Mg5 O6 Zn1 (P-4m2, tetragonal), pressure: 3 GPa
functional: DFT (PBEsol)
remark: without LO-TO splitting
highest optical phonon frequency at Γ: 723 cm⁻¹

MgMoO4 (C2/c)
functional: PET-OMat-S (machine-learned potential)
remark: without LO-TO splitting
highest optical phonon frequency at Γ: 812 cm⁻¹

Au1 Ti3 Zn2 (P4mm, tetragonal)
functional: DFT (PBEsol)
remark: without LO-TO splitting
highest optical phonon frequency at Γ: 292 cm⁻¹

Pb3CdTe4 (Pmmm), -1% biaxial strain in the (001) plane
functional: GFN1-xTB (tight binding)
remark: without LO-TO splitting
highest optical phonon frequency at Γ: 156 cm⁻¹

Bi1 Sb3 Se6 (Cm, monoclinic)
functional: PET-OMAD-S+D3(BJ) (machine-learned potential)
remark: without LO-TO splitting
highest optical phonon frequency at Γ: 206 cm⁻¹

calcium indium oxide (CaIn2O4) (Cmcm, orthorhombic)
functional: r2SCAN meta-GGA
remark: without LO-TO splitting
highest optical phonon frequency at Γ: 633 cm⁻¹

B1 In1 Ti3 (Pm-3m, cubic)
functional: DFT-LDA
remark: without LO-TO splitting
highest optical phonon frequency at Γ: 699 cm⁻¹

F2 H1 Na3 (Immm, orthorhombic)
functional: DFT (PBEsol)
remark: without LO-TO splitting
highest optical phonon frequency at Γ: 797 cm⁻¹

As1 In4 N1 P2 (P3m1, trigonal), fixed In4NP2Sb cell
functional: PET-MAD-S 1.6 (machine-learned potential)
remark: without LO-TO splitting
highest optical phonon frequency at Γ: 489 cm⁻¹

galena (lead sulphide), (111) in-plane biaxial strain of +1%
functional: r2SCAN meta-GGA
remark: without LO-TO splitting
highest optical phonon frequency at Γ: 46 cm⁻¹
measured: unstrained PbS (Fm-3m): highest zone-centre phonon 65 cm⁻¹ (at 300 K)

Ni4 Sn1 Zr1 (F-43m, cubic)
functional: BEEF-vdW
remark: without LO-TO splitting
highest optical phonon frequency at Γ: 333 cm⁻¹

Zr2S2SeTe (P3m1), +1.5% biaxial strain in the (0001) plane
functional: DFT-LDA
remark: without LO-TO splitting
highest optical phonon frequency at Γ: 312 cm⁻¹

ditungsten trinitride (W2N3) (P63/mmc, hexagonal)
functional: HSE06+D3(BJ)
remark: without LO-TO splitting
highest optical phonon frequency at Γ: 741 cm⁻¹

Ba2MgIn3 (Cm), at 1 GPa
functional: MACE-MPA-0 (machine-learned potential)
remark: without LO-TO splitting
highest optical phonon frequency at Γ: 205 cm⁻¹

Ag2 Y1 Zn2 (I4/mmm, tetragonal), (110) in-plane biaxial strain of -2.4%
functional: r2SCAN meta-GGA
remark: without LO-TO splitting
highest optical phonon frequency at Γ: 249 cm⁻¹

Bi4 Sb1 Sc5 (Immm, orthorhombic)
functional: r2SCAN meta-GGA
remark: without LO-TO splitting
highest optical phonon frequency at Γ: 210 cm⁻¹

Pt1 Se6 Sn2 (P-31m, trigonal), (0001) in-plane biaxial strain of +0.75%
functional: DFT-LDA
remark: without LO-TO splitting
highest optical phonon frequency at Γ: 230 cm⁻¹

Hf1 Si1 Ta1 (Fmmm, orthorhombic)
functional: DFT (PBEsol)
remark: without LO-TO splitting
highest optical phonon frequency at Γ: 399 cm⁻¹

Rh1 Sn1 Sr1 (P4/nmm, tetragonal)
functional: HSE06 hybrid DFT
remark: without LO-TO splitting
highest optical phonon frequency at Γ: 195 cm⁻¹

Al1 Cd4 (Immm, orthorhombic)
functional: r2SCAN meta-GGA
remark: without LO-TO splitting
highest optical phonon frequency at Γ: 182 cm⁻¹

aluminium sulphide (Al2S3) (Imm2, orthorhombic)
functional: DFT (PBEsol)
remark: without LO-TO splitting
highest optical phonon frequency at Γ: 496 cm⁻¹

Au2 Ir1 Zn3 (P4/mmm, tetragonal)
functional: DFT (PBEsol)
remark: without LO-TO splitting
highest optical phonon frequency at Γ: 207 cm⁻¹

Cu2 Ni1 (P-3m1, trigonal), +0.75% uniaxial strain parallel to [11-20]
functional: CHGNet 0.3.0 (machine-learned potential)
remark: without LO-TO splitting
highest optical phonon frequency at Γ: 208 cm⁻¹

Au1 La1 O3 (R-3c, rhombohedral)
functional: SevenNet-l3i5 (machine-learned potential)
remark: without LO-TO splitting
highest optical phonon frequency at Γ: 449 cm⁻¹